In experiments on bulk HfSe2 (1T, P-3m1), the smallest direct gap is 2.02 eV (reflectivity).
Task: estimate the HSE06@PBE result for a two-dimensional (2D) nanosheet of 1T-HfSe2 in P-3m1 (2 ML).
Answer: calculated smallest direct gap 2.373 eV

Q: What does LAK give for a neutral Ga-on-Al antisite defect (Ga(Al)) in CuAu-ordered GaAlN2 (32 atoms per supercell, pure elements as reference) (remark: doubtful: it includes the strain energy of another functional's geometry)?
A: The formation energy is 1.9 eV.